DFT results

At the DFT-r2SCAN level, the point defect W_Mo^{×} (site 3 of 3) in W3Mo5N8 (Cm, monoclinic) (supercell of 32 atoms) shows an average DOS within approximately ±0.4 eV of the Fermi level of 0.346 states/eV per atom.
At the r2SCAN+D4 level, a (0001)-oriented surface of corundum-type indium oxide (R-3c, rhombohedral) (slab thickness = 9.7 Å) shows an EA of 4.81 eV. Experiment gives In2O3 (Ia-3) an electron affinity of 4.5 eV.
At the DFT-PBEsol level, the (100) surface of HfZr2Ti3N6 (C2/m) (14.0 Å film) shows a computed energy band gap of 0.00 eV.
At the DFT-PBE level, the point defect Hf_V in TiVO3 (R-3, rhombohedral) (sublattice concentration 1/8) shows a total magnetization of the cell of 1 Bohr magnetons and a highest spin moment of any atom of 1.928 Bohr magnetons.
According to PET-MAD-S 1.6 (machine-learned potential), the (11-20) surface of Hg2SeTe (R3m) (6.7 Å film) has a surface energy σ of 0.21 J m-2.
According to DFT-PBE, Be2ZnCdSe3Te (Pmm2, orthorhombic) (remark: doubtful) has a static dielectric constant κ of 10.5.
According to RPBE, AgAu4CuSn6 (R3, rhombohedral) has a computed energy band gap of 0.00 eV.
At the DFT-r2SCAN level, a 2D sheet of NbW2S6 (Cm, monoclinic) (number of layers: 2) shows a computed energy band gap of 0.00 eV.
At the PBE+D3(BJ) level, BiSb7Te12 (R3m) shows an a-axis length of 8.556 angstrom, a c-axis length of 29.77 angstrom, a volumetric mass density of 6.842 g/cm³, a mean nearest-neighbor separation of 3.024 angstrom and a mean layer spacing of 9.924 angstrom.
According to r2SCAN+rVV10, the point defect Sn_In in InGaAl2O6 (Cm, monoclinic) (sublattice concentration 1/4) (remark: doubtful: it includes the strain energy of another functional's geometry) has a substitution energy E_sub of 1.93 eV.
At the r2SCAN+rVV10 level, 3R-tungsten disulfide shows a mean atomic volume of 18.1 Å³ per atom. In experiments on WS2 (R3m), the volume is 17.74 Å³/atom (diffraction).
According to optB88-vdW, the point defect As_S in Hf2SSeTe2 (P3m1, trigonal) (sublattice concentration 1/4) (remark: doubtful: it includes the strain energy of another functional's geometry) has a substitution energy E_sub of 2.19 eV.
According to DFT-PBEsol, SnIrO4 (I4_1md, tetragonal) (remark: doubtful) has an average DOS within approximately ±0.4 eV of the Fermi level of 0.408 states/eV per atom.
According to DFT-PBE, the point defect Ge_Al (site 2 of 5) in GaAl5N6 (Cm, monoclinic) (sublattice concentration 1/10) has an a-axis length of 16.43 angstrom, a unit-cell parameter b of 3.167 angstrom, a c-axis length of 5.113 angstrom, an average nearest-neighbor distance at the 4-coordinate dopant site of 2.029 angstrom and a volumetric strain based on volume per atom of 2.486 %.
According to DFT-PBE, the point defect Ga_P^{×} in Ga4P3As (R-3m, rhombohedral) (supercell of 32 atoms) has a mean radial shift ⟨Δr⟩ of the defect's first neighbours (negative if inward) of 0.102 angstrom and a maximum change in position of a host atom of 0.113 angstrom.
At the PET-OMat-S (machine-learned potential) level, the point defect Br_Te (site 1 of 6) in a sheet of BiSb3Te6 (sublattice concentration 1/12) shows a substitution energy E_sub of -0.37 eV.
According to MACE-MPA-0 (machine-learned potential), the point defect Co_Fe in oP10-iron tetraboride (sublattice concentration 1/8) has a substitution energy E_sub of 0.30 eV.
At the DFT-PBE level, Pt substituting for Ni in NiCuAl (P3m1) (1 in 9) shows an average DOS within approximately ±0.4 eV of the Fermi level of 0.585 states/eV per atom.
According to DFT-PBE, a (001)-oriented surface of bunsenite (nickel oxide) (slab thickness = 12.6 Å) (remark: not the ground state) has a total magnetic moment per atom of 0.81 μ_B/atom.
At the DFT-r2SCAN level, the point defect S_As (site 2 of 3) in In3Ga3PAs5 (Pmm2, orthorhombic) (dopant: S, 20%) shows an a-axis length of 4.137 angstrom, a unit-cell parameter b of 12.65 angstrom, a c-axis length of 5.798 angstrom, an average nearest-neighbor distance at the 4-coordinate dopant site of 2.566 angstrom and a volumetric strain based on volume per atom of 0.837 %.
According to DFT-r2SCAN, a neutral As-on-S antisite in Hf3As2S3 (P-62m) (24-atom cell) has a mean radial shift ⟨Δr⟩ of the defect's first neighbours (negative if inward) of 0.062 angstrom and a maximum change in position of a host atom of 0.121 angstrom.
At the DFT (LDA) level, a (100)-oriented surface of InGa2As3 (Imm2, orthorhombic) (slab thickness = 6.1 Å) shows a valence band maximum below the vacuum level of 5.16 eV.
At the DFT-PBEsol level, IrPt3 (Pm-3m, cubic) shows a mean atomic volume of 14.7 Å³ per atom.
At the rev-vdW-DF2 level, Zr substituting for Ti in beta-TiCl3 (P63/mcm) (1 in 6) (remark: doubtful) shows an average DOS within approximately ±0.4 eV of the Fermi level of 0.478 states/eV per atom and a spin polarization near the Fermi level of 26.64 %.
According to DFT-PBE, LiNaAg2O2 (C2/c) has an a-axis length of 11.24 angstrom, a unit-cell parameter b of 6.015 angstrom and a c-axis length of 5.833 angstrom.
At the PBE+D3(BJ) level, the point defect Vac_Al^{×} (next to 4 P) in Al2GaP2As (P3m1, trigonal) (supercell of 24 atoms) (remark: doubtful: the moment doesn't fit the electron count, so bands are partly filled on this k-mesh) shows a total magnetization of the cell of 0.889 Bohr magnetons and a highest spin moment of any atom of 0.103 Bohr magnetons.
According to DFT-r2SCAN, a (100)-oriented surface of LaOs2Si2 (I4/mmm, tetragonal) (slab thickness = 8.4 Å) has a mean nearest-neighbor separation of 2.523 angstrom, a slab thickness between the outermost nuclei of 6.625 angstrom and a shortest interatomic distance d_min of 2.358 angstrom.
At the DFT (LDA) level, a sheet of FeNbSe4 (Cm) (2 layers) (remark: doubtful) shows a D(EF) of 0.329 states/eV per atom.
At the DFT-PBEsol level, a 2D sheet of GeSb2Se4 (remark: doubtful) shows an EA of 5.53 eV.
According to PET-OMAD-S (machine-learned potential), a (001)-oriented surface of K2NiF4-type Ba2RuO4 (slab thickness = 20.0 Å) has a surface energy σ of 0.44 J m-2.
At the PET-OMAD-S (machine-learned potential) level, a (110)-oriented surface of TiTaSi4 (C2/m, monoclinic) (slab thickness = 10.3 Å) shows a surface energy σ of 1.99 J m-2.
According to DFT-PBE, a (100)-oriented surface of CaAg (Cmcm, orthorhombic) (slab thickness = 4.1 Å) (remark: doubtful) has an average DOS within approximately ±0.2 eV of the Fermi level of 0.364 states/eV per atom.